Simulation summary

Crystal  Space group  Case  Functional  Remark  Result  measured
IrCu  P4/mmm  -  r²SCAN  -  formation energy 0.27 eV per atom  -
hexagonal Ti₃Sb  P6₃/mmc, #194  -  r²SCAN  -  ρ_calc 6.261 g/cm3; mean distance to the closest neighbouring atom 2.877 Å; lattice constant a 5.846 Å; cell parameter along the c axis 4.755 Å; mean distance between the antimony site and the 12 closest atoms 2.930 Å  -
B1 LiCl  -  -  PBE  without LO-TO splitting  highest optical phonon frequency at Γ 170 cm-1  LiCl (Fm-3m): highest zone-centre phonon 201 cm⁻¹ (film, far-infrared transmission)
zinc-blende CdTe  F-43m  -  PBE  -  volume per atom 35.9 Å3/atom  volume 34.01 Å³/atom (diffraction)
wurtzite ZnS  -  +3% (0001) biaxial strain  PET-OMat-S (machine-learned potential)  -  volume per atom 21.1 Å3/atom  unstrained ZnS (P63mc): volume 19.81 Å³/atom (diffraction)
tetragonal Al₂InScN₄  P4mm, #99  -  MACE-MPA-0+D3(BJ) (machine-learned potential)  without LO-TO splitting  highest optical phonon frequency at Γ 748 cm-1  -
rock-salt SrSe  Fm-3m  -  PBEsol  -  direction-averaged lattice contribution to the thermal conductivity at room temperature 14.97 W/(m·K); average lattice thermal conductivity of the isotopically pure crystal at room temperature 15.95 W/(m·K)  -
cubic Al₆Ca  Pm3̄m, #221  -  MACE-MPA-0 (machine-learned potential)  -  lowest optical phonon frequency at Γ (imaginary shown as negative) -100.6 cm-1  -
rhombohedral ordered Sc₀.₅Ga₀.₅N  R3̄m, #166  -  PBEsol on HSE06 bands + spin-orbit coupling  doubtful  electron mobility averaged over all directions at room temperature 276.3 cm²/(V s); μe,ab (300 K) 266.8 cm²/(V s); electron mobility along the c axis at room temperature 295.3 cm²/(V s); electron mobility at room temperature averaged over directions in the strained plane 266.8 cm²/(V s); out-of-plane electron mobility at room temperature under in-plane strain 295.3 cm²/(V s); μh (300 K, directional average) 115.5 cm²/(V s)  -
α-Zr₂N₂S  -  -  PET-MAD-S 1.6 (machine-learned potential)  -  volume per atom 14.6 Å3/atom  volume 14.43 Å³/atom (diffraction)
cubic Laves phase W₂Hf  -  uniaxially strained by +1% along [111]  r²SCAN  -  ρph(300 K) in the ab plane 10.67 μΩ·cm; phonon-induced electrical resistivity in the c direction at room temperature 10.85 μΩ·cm; λep 0.196; conduction-electron mean free path at room temperature 17.51 nm  -
zinc-blende ZnSe  F-43m  -2% biaxial strain in the (111) plane  Stillinger-Weber (force field)  -  strain energy Es 6.346 meV per atom; mean in-plane stress σ∥ (positive = tensile) -2.326 GPa  -
HgMgS2  R3m  -  PBEsol  -  volume per atom 24.0 Å3/atom  -
tetragonal ZnBeS₂  P4̄m2, #115  -  PBEsol  -  C13 68.06 GPa; C33 133.9 GPa; C44 61.08 GPa; Hill-averaged Poisson ratio 0.275; longitudinal wave velocity of the polycrystalline aggregate 6.576 km s⁻¹; shear sound speed (polycrystalline) 3.662 km s⁻¹  -
trigonal Zn₂MgS₃  P3m1, #156  -  r2SCAN+D3(BJ)  -  direction-averaged hole mass mh (harmonic mean) 0.490 m_e  -
cadmium thiogallate (Ga₂CdS₄)  -  under 6 GPa pressure  PET-OMAD-S (machine-learned potential)  -  C44 40.25 GPa; Hill-averaged Poisson ratio 0.331; longitudinal wave velocity of the polycrystalline aggregate 4.683 km s⁻¹; shear sound speed (polycrystalline) 2.351 km s⁻¹; θD^el 290.5 K  Ga2CdS4 (phase not stated) at ambient pressure: Debye temperature 394 K (100 K, calorimetric, effective value from heat capacity at the stated temperature)